ordered HgS₀.₇₅Te₀.₂₅ (Pmn2₁, no. 31) / PET-OMat-S (machine-learned potential) / bulk elastic modulus: 44 GPa
intermetallic Co₂CuAl₃ (Cmmm, no. 65) / DFT-r2SCAN / volume: 12 Å³ per atom
barium iron bismuth oxide Ba₃FeBi₂O₉ (P3̄m1, no. 164), [112̄0]–[11̄00] shear strain: +2.25% / DFT-HSE06 / density of states within about 0.4 eV of the Fermi energy: 0.061 states/eV per atom / spin polarization P close to the Fermi level: -38.30 % / highest spin magnetic moment among all atomic sites: 4.102 μB / total energy per atom referenced to zero strain: 1.751 meV/atom / shear stress τ: 1.688 GPa
Zr3Mg2 (R-3m) / EAM (force field) / bulk elastic modulus: 122 GPa
lanthanum tantalum germanide LaTaGe (P4/nmm, no. 129), in the LaZrGe lattice / DFT-r2SCAN / average nearest-neighbour interatomic distance: 2.942 Å / mean bond length between the Ta site and its 8 nearest neighbours: 2.929 Å
scandium hafnium nitride ScHfN (P3m1, no. 156) / DFT-PBEsol / calculated bandgap: 0.0 eV
Al₂BGa₃N₆ (P3m1, no. 156) / DFT-r2SCAN / lowest q = 0 optical phonon frequency ν_opt (minus sign if imaginary): 84.44 cm^-1
hafnium platinum oxide HfPt₂O₆ (P3̄1m, no. 162) / DFT-PBEsol (remark: without LO-TO splitting) / top zone-centre optical mode: 749 cm^-1
layered LiNbO₂ / DFT-r2SCAN / calculated minimum direct band gap: 1.844 eV
osmium indium oxide OsInO₄ (P2₁/c, no. 14) / rev-vdW-DF2 / total magnetic moment per atom: 0.1 μ_B/atom
zinc selenide ZnSe, +1% strain applied along the [110] axis / DFT-PBEsol / volume: 22 Å³ per atom [experimental value: unstrained ZnSe (F-43m): volume 22.76 Å³/atom (diffraction)]
CsLi2TeCl (I4mm) / DFT-r2SCAN / volume: 29 Å³ per atom
titanium oxide Ti₆O (P3̄1m, no. 162) / DFT-HSE06 (remark: without LO-TO splitting) / top zone-centre optical mode: 511 cm^-1
C₂Cr₄GeLa₂Si₃ (I4mm, no. 107) / MACE-MPA-0 (machine-learned potential) / bulk elastic modulus: 136 GPa
cadmium magnesium telluride Cd₂Mg₅Te₇ (R3m, no. 160) / MACE-MPA-0 (machine-learned potential) / ΔEf: -0.8 eV atom⁻¹
Ti2W2CN (I-4m2) / DFT-r2SCAN / volume: 12 Å³ per atom
cobalt telluride CoTe (P6₃/mmc, no. 194), in the CrTe lattice / DFT-r2SCAN (remark: without LO-TO splitting) / top zone-centre optical mode: 121 cm^-1
BMgN₂Na (I4̄m2, no. 119), -1.5% strain applied along the [001] axis / DFT-HSE06 / calculated minimum direct band gap: 4.084 eV
potassium cadmium zirconium oxide K₂CdZrO₄ (I4̄, no. 82) / DFT (LDA) / calculated bandgap: 2.7 eV
intermetallic ZnSnBi₂ (I4̄2d, no. 122) / DFT-HSE06 / lowest q = 0 optical phonon frequency ν_opt (minus sign if imaginary): 31.20 cm^-1
MgHfSiO5 (C2/c) / DFT-PBEsol (remark: without LO-TO splitting) / top zone-centre optical mode: 977 cm^-1
C₂H₆Zn (P2₁/c, no. 14), at 0.5 gigapascals / HSE06+BSE / electron–hole binding energy of the lowest direct excitonic state: 1.319 eV / energy of the first bright exciton: 4.784 eV / index of refraction n at a wavelength of 589 nm accounting for electron-hole attraction: 1.894
intermetallic CaYPt₂ (P4/mmm, no. 123), uniaxial strain ∥ [001]: +1.5%, transverse dimensions constant / DFT (LDA) (remark: doubtful) / average electron speed at the Fermi level: 7.033 10⁵ m/s
RbGaBr3 (C2/m) / r2SCAN+D3(BJ)-ATM / hole effective mass (harmonic mean over directions): 1.981 m0